* orthorhombic BaTiO3, +1% uniaxial strain along [010]: rigid-ion Morse (force field) (remark: doubtful) cell volume per atom 12.9 Å3/atom [experiment: unstrained BaTiO3 (Amm2): volume = 12.85 Å³/atom (diffraction)]
* BaPbPI in Pmm2, at 2 GPa: LDA calculated E_g 0.00 eV
* SiO2 in P6222, +1.5% biaxial strain in the (10-10) plane: MACE-MPA-0 (machine-learned potential) E_strain 4.210 meV/atom, mean in-plane normal stress in the tension-positive convention 3.207 GPa
* CaCd2ZnO4 in Cm: PBE density 5.131 g/cm3, avg. NN distance r_NN 2.100 angstrom, unit-cell parameter a 11.29 angstrom, lattice parameter b 7.269 angstrom, c lattice constant 8.380 angstrom, conventional unit cell angle β 132.1 °